First-principles data

1. AgCdH6Ir [F-43m, no. 216]: BLYP+D3(BJ)+SOC (remark: without LO-TO splitting) highest-frequency Γ mode without LO–TO splitting 2070 1/cm
2. Ca2N2Sr [P-3m1, no. 164]: PBEsol hole effective mass (harmonic mean over directions) 1.418 m_e, polycrystalline shear modulus in the Voigt-Reuss-Hill approximation 30.52 GPa, modulus of elasticity (Hill average) 79.82 GPa, stiffness matrix element C11 126.7 GPa, stiffness matrix element C12 53.53 GPa
3. Cd2Se2Te3Zn3 [R3m, no. 160]: M06-SX calculated band gap Eg 1.17 eV
4. B2MgS3Se [Cm, no. 8], biaxially strained by +1.5% in the (100) plane: r2SCAN calculated minimum vertical band gap 2.458 eV
5. N2Y3 [R-3m, no. 166]: PBEsol ρλ along the c-axis 74.30 10⁻¹⁶ Ω m²
6. ordered Na1.75Li0.25S [Pm, no. 6]: PBEsol polycrystalline longitudinal elastic wave velocity vl 5.099 km/s, aggregate shear-wave velocity VS 2.805 km/s, Debye characteristic temperature from elastic data 342.8 K
7. RhScSi [P-62m, no. 189]: PBEsol lowest zone-center optical phonon frequency (negative if imaginary) 109.5 1/cm
8. ordered CdS0.5Se0.5 [I41/amd, no. 141], biaxially strained by +0.75% in the (001) plane: CHGNet 0.3.0 (machine-learned potential) (remark: without LO-TO splitting) highest-frequency Γ mode without LO–TO splitting 165 1/cm
9. Al2PtTa [Cmmm, no. 65]: AM05 average volume per atom 15.3 Å3/atom
10. Ba3S7Ti2 [I4/mmm, no. 139]: vdW-DF-cx mean density of states in a window of roughly ±0.4 eV centred on EF 0.265 states/eV per atom
11. MoCu3 [Pm-3m], on the lattice of MoZn3: r2SCAN mean NN distance 2.705 Å, mean distance between the copper site and the 12 closest atoms 2.705 Å
12. SeZr2 [Cmcm, no. 63]: HSEsol average volume per atom 21.1 Å3/atom; vs measured: SeZr2 (Pnnm): volume = 19.98 Å³/atom (diffraction)
13. AtBr3Cl3Fr3I2 [Cm, no. 8]: PET-MAD-S 1.6 (machine-learned potential) polycrystalline shear modulus in the Voigt-Reuss-Hill approximation 9.36 GPa, modulus of elasticity (Hill average) 23.56 GPa, highest zone-center phonon frequency of the computed cell 214.5 1/cm, FrIBrCl–FrAtBrCl mixing energy (R3m endmembers as reference) -0.119 meV atom⁻¹, Poisson's ratio (Hill) 0.259, polycrystalline longitudinal elastic wave velocity vl 2.326 km/s
14. ordered Cd0.6Zn0.4Te [R3m, no. 160], +3% strain along [11-20], no Poisson relaxation: HSE06 calculated minimum vertical band gap 1.450 eV, E_strain 5.955 meV atom⁻¹, uniaxial stress σ (positive in tension) 1.896 GPa; vs measured: Cd0.6Zn0.4Te (alloy, F-43m): band gap = 1.84 eV (film, 4.5 K, exciton photoluminescence plus binding energy)
15. Au2CuPt3 [P-3m1, no. 164]: EAM (force field) polycrystalline shear modulus in the Voigt-Reuss-Hill approximation 40.13 GPa, modulus of elasticity (Hill average) 113.0 GPa, stiffness matrix element C11 305.8 GPa, stiffness matrix element C12 196.0 GPa, stiffness matrix element C13 168.2 GPa, stiffness matrix element C33 218.4 GPa
16. Ge3PdSr [Fmm2, no. 42]: HSE06 average volume per atom 20.6 Å3/atom
17. Bi2Te3-type indium(III) telluride [R-3m, no. 166]: r2SCAN-L mean density of states in a window of roughly ±0.2 eV centred on EF 0.249 states/eV per atom
18. Co4GaIn5Mn2 [I4/mmm, no. 139]: PBEsol mean density of states in a window of roughly ±0.4 eV centred on EF 0.730 states/eV per atom, spin polarization ratio near the Fermi energy -9.23 %, polycrystalline shear modulus in the Voigt-Reuss-Hill approximation 58.89 GPa, modulus of elasticity (Hill average) 153.0 GPa, highest zone-center phonon frequency of the computed cell 255.4 1/cm, maximum local spin moment 3.047 μ_B
19. OSeTi2 [P-62m, no. 189]: PBEsol (remark: doubtful: the cell and its end members may not have kept one structure) TiO–TiSe mixing energy (P-6m2 endmembers as reference) 466.5 meV atom⁻¹
20. PbSe2Zn [I-42d, no. 122]: PBEsol (remark: doubtful) orientationally averaged electronic relative permittivity εr,∞ 12.85, mean long-wavelength refractive index 3.585
21. V2AlZn5 [C222]: v2-sregTM calculated band gap Eg 0.00 eV
22. Cd2Ru [I4/mcm, no. 140], in the unit cell of RuSn2: r2SCAN mean density of states in a window of roughly ±0.4 eV centred on EF 0.681 states/eV per atom, highest zone-center phonon frequency of the computed cell 252.4 1/cm, Drude ħω_p (rms average over x, y and z) 4.680 eV, in-plane Drude plasma frequency 4.749 eV, unscreened plasma frequency along c 4.538 eV, product of resistivity and electron mean free path, averaged over directions 11.17 10⁻¹⁶ Ω m²
23. ordered AlP0.4As0.6 [I-4m2, no. 119]: PET-OMAD-S (machine-learned potential) bulk modulus 73 GPa
24. NiTa2Ti [P4mm, no. 99], in the unit cell of Zr2TiNi: WC mean density of states in a window of roughly ±0.2 eV centred on EF 0.906 states/eV per atom, Fermi velocity averaged over the Fermi surface 2.897 10⁵ m/s
25. Au3In2Sc2 [R-3m, no. 166]: PBEsol (remark: without LO-TO splitting) highest-frequency Γ mode without LO–TO splitting 223 1/cm
26. ordered Mg0.75Zn0.25O [R-3m, no. 166]: WC calculated band gap Eg 3.34 eV
27. Ni2PtSi4 [R-3m, no. 166], pressurized to 9 GPa: mBEEF average volume per atom 12.7 Å3/atom
28. MgNaO2Rb [C2/c, no. 15], pressurized to 10 GPa: r2SCAN unit-cell edge length a 6.429 Å, unit cell dimension b 9.664 Å, c-axis length 5.298 Å, density 3.937 g/cc, mean NN distance 2.147 Å, shortest Mg nearest-neighbour distance 1.920 Å
29. AlIr2Mo [P4/mmm, no. 123], in the unit cell of MoNi2Al: PBEsol+DMFT max. long-lived d moment (PM state) 0.085 μ_B, largest instantaneous d-shell magnetic moment 1.728 μ_B, mass enhancement m*/m 1.061
30. rock-salt indium arsenide, -4.5% strain along [110], no Poisson relaxation: PBEsol (remark: without LO-TO splitting) highest-frequency Γ mode without LO–TO splitting 157 1/cm; vs measured: unstrained InAs (F-43m): highest zone-centre phonon = 214.8 cm⁻¹
31. C6NbTa4Ti [C2/m, no. 12]: r2SCAN mean density of states in a window of roughly ±0.4 eV centred on EF 0.301 states/eV per atom, highest zone-center phonon frequency of the computed cell 697.3 1/cm, TiTa2C3–NbTa2C3 mixing energy (Immm endmembers as reference) -3.244 meV atom⁻¹
32. BiBr6InK2 [R3, no. 146]: PBEsol orientationally averaged electronic relative permittivity εr,∞ 4.882, mean long-wavelength refractive index 2.209